First-principles data

## monoclinic SrMg₃GeN₄ (Cm, monoclinic)
AFQMC on the volume (with the RPA's size correction) results
AFQMC bulk modulus: 106.5 GPa
V_AFQMC: 13.17 Å³ per atom
AFQMC volume correction: 0.4 %

## α-BaTi(PO₄)₂
AFQMC on the volume (with the RPA's size correction) results
AFQMC bulk modulus: 59.3 GPa
V_AFQMC: 13.63 Å³ per atom
AFQMC volume correction: -1.8 %

## CaAgBi (P63mc)
AFQMC on the volume (with the RPA's size correction) results
AFQMC bulk modulus: 43 GPa
V_AFQMC: 26.15 Å³ per atom
AFQMC volume correction: 0.2 %

## tetragonal Cu₂AlBS₄ (I-4, tetragonal)
AFQMC on the volume (with the RPA's size correction) results
AFQMC bulk modulus: 96.4 GPa
V_AFQMC: 16.19 Å³ per atom
AFQMC volume correction: 0.2 %

## zircon-type yttrium arsenate (I4₁/amd, tetragonal)
AFQMC on the volume (with the RPA's size correction and r²SCAN's curve) results
AFQMC bulk modulus: 136.8 GPa
V_AFQMC: 13.03 Å³ per atom
measured: bulk modulus = 142 GPa (zircon, powder, 300 K, high-pressure XRD), volume = 12.40 Å³/atom (diffraction)

## trigonal SrBi₂O₆ (P-31m, trigonal)
AFQMC on the volume (with the RPA's size correction) results
AFQMC bulk modulus: 70 GPa
V_AFQMC: 15.77 Å³ per atom
AFQMC volume correction: -1.7 %
measured: volume = 15.77 Å³/atom (diffraction)

## inverse spinel magnesium indium oxide (Imma, orthorhombic)
AFQMC on the volume (with the RPA's size correction) results
AFQMC bulk modulus: 164.9 GPa
V_AFQMC: 12.46 Å³ per atom
AFQMC volume correction: -0.6 %

## BaSr2O3 (P-3m1)
AFQMC on the volume (with the RPA's size correction) results
AFQMC bulk modulus: 83.7 GPa
V_AFQMC: 18.38 Å³ per atom
AFQMC volume correction: -0.5 %

## tetragonal ordered MgGe₀.₅Si₀.₅N₂ (I-42m, tetragonal)
AFQMC on the volume (with the RPA's size correction) results
AFQMC bulk modulus: 185.4 GPa
V_AFQMC: 11.10 Å³ per atom
AFQMC volume correction: 0.5 %

## rhombohedral MgIn₂N₂ (R-3m, rhombohedral)
AFQMC on the volume (with the RPA's size correction) results
AFQMC bulk modulus: 115.5 GPa
V_AFQMC: 14.47 Å³ per atom
AFQMC volume correction: -0.6 %

## Ca4Bi2O (I4/mmm)
AFQMC on the volume (with the RPA's size correction) results
AFQMC bulk modulus: 48.5 GPa
V_AFQMC: 26.23 Å³ per atom
AFQMC volume correction: 0.5 %

## orthorhombic Al₂Te₂Se (Imm2, orthorhombic)
AFQMC on the volume (with the RPA's size correction and r²SCAN+rVV10's curve) results
AFQMC bulk modulus: 28.5 GPa
V_AFQMC: 29.63 Å³ per atom

## aluminum arsenide (AlAs)
AFQMC on the volume (with the RPA's size correction) results
AFQMC bulk modulus: 80.1 GPa
V_AFQMC: 22.92 Å³ per atom
AFQMC volume correction: 0.1 %
measured: bulk modulus = 74 GPa (zincblende), volume = 22.67 Å³/atom (diffraction)

## tetragonal ordered Mg₀.₅Cd₀.₅SiP₂ (I-4, tetragonal)
AFQMC on the volume (with the RPA's size correction) results
AFQMC bulk modulus: 85.4 GPa
V_AFQMC: 20.83 Å³ per atom
AFQMC volume correction: -1.0 %

## tetragonal CaB₂C₂ (I4/mcm, tetragonal)
AFQMC on the volume (with the RPA's size correction) results
AFQMC bulk modulus: 110.1 GPa
V_AFQMC: 10.61 Å³ per atom
AFQMC volume correction: 0.5 %

## cubic Ca₃PCl₃
AFQMC on the volume (with the RPA's size correction) results
AFQMC bulk modulus: 42.8 GPa
V_AFQMC: 26.06 Å³ per atom
AFQMC volume correction: 0.9 %
measured: volume = 26.22 Å³/atom (diffraction)

## hexagonal MgInCl₃ (P6₃/mmc, hexagonal)
AFQMC on the volume (with the RPA's size correction) results
AFQMC bulk modulus: 21.9 GPa
V_AFQMC: 24.82 Å³ per atom
AFQMC volume correction: -0.2 %

## orthorhombic Ga₂Te₂Se (Imm2, orthorhombic)
AFQMC on the volume (with the RPA's size correction and r²SCAN+rVV10's curve) results
AFQMC bulk modulus: 29.9 GPa
V_AFQMC: 29.17 Å³ per atom
measured: Ga2Te2Se (defect zincblende, aperiodic 2D vacancy structures, F-43m): bulk modulus = 38 GPa (powder, 300 K, high-pressure X-ray diffraction in diamond anvil cell)

## Cu2GaBSe4 (I-4)
AFQMC on the volume (with the RPA's size correction) results
AFQMC bulk modulus: 86.1 GPa
V_AFQMC: 19.14 Å³ per atom
AFQMC volume correction: -0.8 %

## trigonal Ti₂SnO₆ (P-31m, trigonal)
AFQMC on the volume (with the RPA's size correction) results
AFQMC bulk modulus: 224.8 GPa
V_AFQMC: 10.66 Å³ per atom
AFQMC volume correction: -0.8 %

## cubic Sc₄C₃ (I-43d, cubic)
AFQMC on the volume (with the RPA's size correction) results
AFQMC bulk modulus: 121.7 GPa
V_AFQMC: 13.31 Å³ per atom
AFQMC volume correction: -0.3 %
measured: bulk modulus = 157 GPa

## chalcopyrite-type LiPN₂
AFQMC on the volume (with the RPA's size correction) results
AFQMC bulk modulus: 151.1 GPa
V_AFQMC: 9.25 Å³ per atom
AFQMC volume correction: -0.4 %
measured: volume = 9.31 Å³/atom (diffraction)

## tetragonal LiCdPS₄ (I-4, tetragonal)
AFQMC on the volume (with the RPA's size correction) results
AFQMC bulk modulus: 30.4 GPa
V_AFQMC: 22.97 Å³ per atom
AFQMC volume correction: -2.5 %

## monoclinic calcium selenite (CaSeO₃) (P2₁/c, monoclinic)
AFQMC on the volume (with the RPA's size correction) results
AFQMC bulk modulus: 63 GPa
V_AFQMC: 14.01 Å³ per atom
AFQMC volume correction: -1.1 %